Sr6Ca6SnSi5 (P-6), -0.75% biaxial strain in the (0001) plane | vdW-DF3-opt2 | volume 29.9 Å³ per atom
Y3O4At (P4/mmm) | PBEsol | hole mass (harmonic mean over directions) 1.143 m_e | median energy of the optical transitions 6.679 eV
orthorhombic CeNiAlSi₃ (No. 63) | PBEsol | lattice constant a 3.852 Å | lattice constant b 15.92 Å | lattice constant c 6.205 Å | density 5.412 g/cm³ | mean distance to the nearest neighbour 2.491 Å
trigonal K₂BaMnV₂O₈ (No. 164), (112̄0)-plane biaxial strain: +1% | PBEsol | largest spin moment on one atom 3.965 μB | energy relative to the unstrained cell 0.954 meV/atom | mean in-plane stress, positive in tension 1.334 GPa
Sn4GeSi3 (P3m1) | MACE-MPA-0 (machine-learned potential) (remark: without LO-TO splitting) | highest zone-center phonon frequency 361 cm⁻¹
trigonal AuNiF₆ (No. 147) | HSE06 | calculated band gap 0.00 eV
cubic Zr₄Rh₄SbAs₃ (No. 215) | OFR2 | hole mass (harmonic mean over directions) 0.370 m_e
Cu3Au-type PtCu₃ | PBEsol | formation energy -0.13 eV per atom [expt.: formation enthalpy -43.2 kJ/mol, or -0.112 eV per atom]